{"formula": "Mo2SSe3", "sg": "P3m1", "case": "neutral vacancy on the molybdenum sublattice (next to 3 S and 3 Se), supercell of 24 atoms", "xc": "PBE+D3(BJ)", "remark": "doubtful", "net spin moment of the cell [μB]": 0.374, "largest spin moment on one atom [μB]": 0.077}
{"formula": "ZnMg3Se4 (11-20) surface", "sg": "R-3m", "case": "9.6-Å-thick slab", "xc": "PET-MAD-S 1.6 (machine-learned potential)", "surface energy [J/m2]": 0.73}
{"formula": "W3SeS5", "case": "two-dimensional crystal", "xc": "Stillinger-Weber (force field)", "remark": "doubtful: the cell and its end members may not have kept one structure", "energy of mixing from WSe2 and WS2 as such sheets [meV/atom]": 4.853}
{"formula": "Ti2CuS4", "sg": "I41/amd", "case": "zinc dopant on a copper site, 1 out of 4", "xc": "PET-OMat-S (machine-learned potential)", "substitution energy [eV]": -0.32}
{"formula": "Ir3LaB2", "sg": "P6/mmm", "case": "barium dopant on a lanthanum site, 25% Ba-doped", "xc": "vdW-DF", "density of states within about 0.4 eV of the Fermi level [states/eV per atom]": 0.322}
{"formula": "CdZnTe2", "sg": "P3m1", "case": "Li substituting for Cd, under -0.5% of biaxial strain in the (0001) plane, 11.1% Li", "xc": "DFT-PBE", "remark": "doubtful", "net spin moment of the cell [μB]": 0.295, "largest spin moment on one atom [μB]": 0.023}
{"formula": "InGaAlAs3", "sg": "P1", "case": "neutral As vacancy (site 1 of 6), 24-atom cell", "xc": "DFT-PBE", "calculated gap between filled and empty levels [eV]": 0.000}
{"formula": "Hf4ZrN5", "sg": "Immm", "xc": "optB88-vdW", "remark": "doubtful: it includes the strain energy of another functional's geometry", "formation energy [eV/atom]": -2.04}
{"formula": "Co3Pt3Fe2", "sg": "P-4m2", "case": "neutral iron-on-cobalt antisite (next to 4 Co, 4 Fe and 4 Pt), 32-atom supercell, referenced to the pure elements", "xc": "PET-OMat-S (machine-learned potential)", "formation energy [eV]": 0.04}
{"formula": "In5P2As3 (11-20) surface", "sg": "R3m", "case": "8.6-Å-thick slab", "xc": "rev-vdW-DF2", "remark": "doubtful: it includes the strain energy of another functional's geometry", "surface energy [J/m2]": 0.61}
{"formula": "rhombohedral Sb", "sg": "R-3m", "case": "substitutional tellurium atom, 1 out of 32", "xc": "DFT-PBEsol", "substitution energy [eV]": 0.20}
{"formula": "Mo2SeTe3", "sg": "Pm", "xc": "rev-vdW-DF2", "density of states within about 0.4 eV of the Fermi level [states/eV per atom]": 0.359}
{"formula": "WTaO4 (100) surface", "sg": "Cmmm", "case": "14.0-Å-thick slab", "xc": "DFT-PBE", "work function [eV]": 4.34}
{"formula": "NaI", "case": "(110)-oriented film, ≈11 Å thick, Na → Rb substitution at the outermost Na sites", "xc": "HSE06@PBE", "ionization potential [eV]": 5.02}
{"formula": "B2 GdAg", "sg": "Pm-3m", "xc": "WC", "calculated band gap [eV]": 0.00}
{"formula": "BiSbTe3", "sg": "C2/m", "case": "two-dimensional crystal, number of layers: 2", "xc": "r2SCAN+rVV10", "electron affinity [eV]": 4.31}
{"formula": "AlGaInP3 (010) surface", "sg": "Cm", "case": "6.0-Å-thick slab", "xc": "HSE06@PBE", "ionization potential [eV]": 5.92}
{"formula": "W2SSe3", "sg": "P-6m2", "case": "neutral Se-on-W antisite (site 1 of 3), 36-atom cell", "xc": "r2SCAN+D3(BJ)", "mean outward shift of the defect site's first shell of neighbours [Å]": 0.135, "largest shift of a host atom [Å]": 0.181}
{"formula": "ZnHgCdTe3", "sg": "Imm2", "xc": "DFT-PBEsol", "lowest optical phonon at the zone centre (negative if imaginary) [cm⁻¹]": 26.06}
{"formula": "Zn3MgO4", "sg": "P3m1", "case": "neutral vacancy on the oxygen sublattice (site 4 of 8), supercell of 48 atoms", "xc": "PBE+D4", "calculated widest gap near the Fermi level [eV]": 0.724, "calculated gap between filled and empty levels [eV]": 0.724, "experiment": "Mg0.25Zn0.75O (alloy, wurtzite, P63mc): band gap = 3.8 eV (film, 300 K, optical absorption)"}
{"formula": "TiZrHfN3", "sg": "P3m1", "case": "niobium dopant on a titanium site, 1 out of 4", "xc": "rev-vdW-DF2", "remark": "doubtful: it includes the strain energy of another functional's geometry", "substitution energy [eV]": 1.31}
{"formula": "HfTi2CN2", "sg": "Imm2", "xc": "PET-OMat-S (machine-learned potential)", "formation energy [eV/atom]": -1.51}
{"formula": "TiMoGe2Si2", "sg": "C2", "xc": "DFT-PBE", "shortest distance between two atoms [Å]": 2.545}
{"formula": "Ag2Sr", "case": "(110)-oriented film, ≈8 Å thick, Ag → Zn substitution at the outermost Ag sites", "xc": "DFT-PBEsol", "work function [eV]": 3.18}
{"formula": "CdO", "sg": "Fm-3m", "case": "(110) surface, 10.0 Å film", "xc": "WC", "work function [eV]": 4.99}
{"formula": "2H-MoTe2", "sg": "P63/mmc", "case": "sheet, 1 layer", "xc": "DFT (LDA)", "calculated band gap [eV]": 1.23, "experiment": "MoTe2 (P63/mmc): optical gap = 1.15 eV (film, 2 layers, 2 K, photoluminescence)"}
{"formula": "NbHfC2", "sg": "P3m1", "case": "nitrogen dopant on a carbon site, 1 out of 18", "xc": "DFT-PBE", "substitution energy [eV]": -1.56}
{"formula": "GaP (110) surface", "case": "9.6-Å-thick slab", "xc": "DFT-PBEsol", "electron affinity [eV]": 4.46, "experiment": "electron affinity = 3.45 eV (single crystal, (110) face, cleaved surface, approximate preliminary value, photoemission)"}
{"formula": "TiBiFeRuO6", "sg": "R3", "xc": "revPBE", "magnetic moment [μB/atom]": 0.49}
{"formula": "TaTiC (11-20) surface", "sg": "P3m1", "case": "6.1-Å-thick slab", "xc": "PET-OMat-S (machine-learned potential)", "surface energy [J/m2]": 2.85}
{"formula": "epsilon-GaTe", "sg": "P-6m2", "case": "sheet, 1 layer", "xc": "r2SCAN+D4", "ionization potential [eV]": 5.56, "experiment": "GaTe (C2/m): ionisation energy = 4.95 eV"}
{"formula": "GaSe", "sg": "P-6m2", "case": "two-dimensional crystal, number of layers: 3", "xc": "PBE+D3(BJ)", "electron affinity [eV]": 4.06, "experiment": "GaSe (phase not stated): electron affinity = 3.35 eV"}